crystal  symmetry  system  experiment  theory  remark  result
monoclinic TiNiSi₄  C2/m, No. 12  -  -  DFT-r2SCAN  -  lattice constant a 6.357 Å; lattice constant b 3.670 Å; lattice constant c 15.16 Å
hexagonal Nb₄C₂SiGe  P-6m2, No. 187  -  -  DFT-r2SCAN  -  lattice constant a 3.247 Å; lattice constant c 12.39 Å; density 7.284 g/cm³; mean distance to the nearest neighbour 2.330 Å; shortest distance between two atoms 2.208 Å
BiSb3Te6  C2  -  -  DFT-PBEsol  -  lattice constant a 7.562 Å; lattice constant b 22.45 Å; lattice constant c 4.411 Å
tetragonal Sc₄RuIr₃  I4/mmm, No. 139  Hf replacing Sc (Hf_Sc), substitution level 1/16  -  DFT-r2SCAN  -  lattice constant a 4.530 Å; lattice constant c 12.86 Å; mean distance from the doped site to its 8 nearest neighbours 2.767 Å; change in volume per atom 0.353 %
ε-VPO₅  Cc, No. 9  -  a = 7.266, b = 6.893, c = 7.265 Å (epsilon, monoclinic, powder, X-ray diffraction, on the paper's own axes)  DFT-r2SCAN  -  lattice constant a 7.229 Å; lattice constant b 6.944 Å; lattice constant c 7.233 Å
ZrInSeS  R3m  -  -  DFT-r2SCAN  -  lattice constant a 3.658 Å; lattice constant c 25.52 Å; density 5.342 g/cm³; mean distance to the nearest neighbour 2.793 Å; shortest distance between two atoms 2.588 Å
Si-III  -  substitutional Rh dopant (Rh_Si), substitution level 1/64  -  DFT-r2SCAN  -  lattice constant a 6.633 Å; mean distance from the doped site to its 4 nearest neighbours 2.340 Å; change in volume per atom -0.648 %
Ag2CuAl2  R-3m  -  -  DFT-r2SCAN  -  lattice constant a 2.863 Å; lattice constant c 32.53 Å
orthorhombic Ag₂CdSnSe₄  Fmm2, No. 42  -  Ag2CdSnSe4 (orthorhombic, Cmc21): density 5.821 g/cm³ (calculated from X-ray cell)  DFT-PBEsol  -  lattice constant a 8.466 Å; lattice constant b 8.472 Å; lattice constant c 12.16 Å; density 5.809 g/cm³; mean distance to the nearest neighbour 2.591 Å; mean distance from Ag to its 4 nearest neighbours 2.594 Å
trigonal InAl₃N₃P  P3m1, No. 156  As replacing P (As_P), substitution level 1/4  -  DFT-r2SCAN  -  lattice constant a 3.380 Å; lattice constant c 11.30 Å; mean distance from the doped site to its 4 nearest neighbours 2.336 Å; change in volume per atom 0.619 %
rhombohedral K₄CdBi₂  R-3m, No. 166  -  -  DFT-HSE06  -  lattice constant a 6.184 Å; lattice constant c 30.33 Å; density 3.406 g/cm³; mean distance to the nearest neighbour 3.264 Å; shortest distance between two atoms 2.742 Å
monoclinic Sb₅Se₅S₂  C2/m, No. 12  -  -  DFT-PBEsol  -  lattice constant a 13.26 Å; lattice constant b 4.116 Å; lattice constant c 11.83 Å; density 5.722 g/cm³; mean distance to the nearest neighbour 2.706 Å; β of the conventional cell 106.3 °
monoclinic HfTeSe₄  C2/m, No. 12  -  -  r2SCAN+D3(BJ)  -  lattice constant a 13.99 Å; lattice constant b 3.835 Å; lattice constant c 6.790 Å; density 6.455 g/cm³; mean distance to the nearest neighbour 2.701 Å; β of the conventional cell 118.5 °
orthorhombic AuAg₄Ga  Amm2, No. 38  Sn replacing Ga (Sn_Ga), substitution level 1/6  -  DFT-r2SCAN  -  lattice constant a 4.723 Å; lattice constant b 2.927 Å; lattice constant c 15.03 Å; mean distance from the doped site to its 12 nearest neighbours 2.948 Å; change in volume per atom 1.274 %
rhombohedral CrSiTe₃  R-3, No. 148  Ge replacing Si (Ge_Si), substitution level 1/6  -  r2SCAN+D3(BJ)  -  lattice constant a 6.806 Å; lattice constant c 20.75 Å; mean distance from the doped site to its 4 nearest neighbours 2.520 Å; change in volume per atom 0.241 %
hexagonal LaYSc₆  P-6m2, No. 187  Zr replacing Sc (Zr_Sc) (site 2 of 2), with 16.7% zirconium  -  DFT-r2SCAN  -  lattice constant a 6.843 Å; lattice constant c 5.319 Å; mean distance from the doped site to its 12 nearest neighbours 3.354 Å; change in volume per atom -1.328 %
cubic W₃Ga  Pm-3n, No. 223  -  -  DFT-r2SCAN  -  lattice constant a 4.972 Å
tetragonal Ca₄MgAg  P4/mmm, No. 123  In replacing Mg (In_Mg), with 25% indium  -  DFT-r2SCAN  -  lattice constant a 3.795 Å; lattice constant c 13.59 Å; mean distance from the doped site to its 12 nearest neighbours 3.482 Å; change in volume per atom -0.995 %
monoclinic ordered CdSe₀.₂₅Te₀.₇₅  Pc, No. 7  As replacing Te (As_Te) (site 2 of 3), substitution level 1/12  -  DFT-r2SCAN  -  lattice constant a 7.854 Å; lattice constant b 9.104 Å; lattice constant c 7.846 Å; mean distance from the doped site to its 4 nearest neighbours 2.595 Å; change in volume per atom -1.545 %
orthorhombic TaNb₇N₅  Amm2, No. 38  -  -  DFT-r2SCAN  -  lattice constant a 6.135 Å; lattice constant b 6.109 Å; lattice constant c 8.785 Å
Te₄O₉  R-3, #148  Te-site Au (6-fold site), 1 of 8 replaced  -  r2SCAN+D3(BJ)  doubtful  lattice constant a 9.334 Å; mean distance from the doped site to its 6 nearest neighbours 2.007 Å; change in volume per atom -0.844 %
rhombohedral BaVF₆  R-3m, No. 166  -  -  DFT-r2SCAN  -  lattice constant a 7.401 Å; lattice constant c 7.109 Å
rhombohedral Hf₄Zr₂C₅  R-3m, No. 166  Nb replacing Hf (Nb_Hf) (site 1 of 2), substitution level 1/12  -  DFT-r2SCAN  -  lattice constant a 3.628 Å; lattice constant c 42.26 Å; mean distance from the doped site to its 4 nearest neighbours 2.116 Å; change in volume per atom -0.670 %
orthorhombic TlCdZrF₇  Cmcm, No. 63  Au replacing Cd (Au_Cd), substitution level 1/4  -  DFT-HSE06  -  lattice constant a 6.818 Å; lattice constant b 11.46 Å; lattice constant c 8.473 Å; mean distance from the doped site to its 7 nearest neighbours 2.386 Å; change in volume per atom 0.404 %
FeSi-type RuSi  -  Se replacing Ru (Se_Ru), substitution level 1/16  -  DFT-r2SCAN  -  lattice constant a 4.727 Å; mean distance from the doped site to its 13 nearest neighbours 2.779 Å; change in volume per atom 1.350 %
monoclinic InGa₄P₄Sb  Cm, No. 8  -  -  DFT-r2SCAN  -  lattice constant a 13.32 Å; lattice constant b 4.007 Å; lattice constant c 9.839 Å; density 4.650 g/cm³; mean distance to the nearest neighbour 2.401 Å; β of the conventional cell 119.6 °
monoclinic Zr₂Ti₂C₃  C2/m, No. 12  -  -  DFT-r2SCAN  -  lattice constant a 10.86 Å; lattice constant b 3.256 Å; lattice constant c 5.477 Å; density 5.563 g/cm³; mean distance to the nearest neighbour 2.175 Å; β of the conventional cell 104.4 °
monoclinic NbV₃O₈  Cm, No. 8  Fe replacing vanadium (Fe_V) (site 2 of 3), with 16.7% iron  -  DFT-r2SCAN  -  lattice constant a 12.20 Å; lattice constant b 3.749 Å; lattice constant c 6.606 Å; mean distance from the doped site to its 6 nearest neighbours 2.022 Å; change in volume per atom 0.382 %
monoclinic Sr₃Pt₄Ge₂  C2/m, No. 12  -  -  DFT-r2SCAN  -  lattice constant a 11.53 Å; lattice constant b 4.305 Å; lattice constant c 9.138 Å
HfPt2NiSi4  Pm  Au substituting for Pt (9-fold site), 1 in 8  -  DFT-r2SCAN  -  lattice constant a 5.416 Å; lattice constant b 3.718 Å; lattice constant c 5.971 Å; mean distance from the doped site to its 9 nearest neighbours 2.706 Å; change in volume per atom 0.787 %
tetragonal V₇Sn  I4/mmm, No. 139  -  -  DFT-r2SCAN  -  lattice constant a 4.302 Å; lattice constant c 12.29 Å; density 6.940 g/cm³; mean distance to the nearest neighbour 2.590 Å; shortest distance between two atoms 2.540 Å
thortveitite-type In₂Si₂O₇  -  Co replacing Si (Co_Si), substitution level 1/8  -  DFT-r2SCAN  -  lattice constant a 6.655 Å; lattice constant b 8.669 Å; lattice constant c 4.752 Å; mean distance from the doped site to its 4 nearest neighbours 1.767 Å; change in volume per atom 1.379 %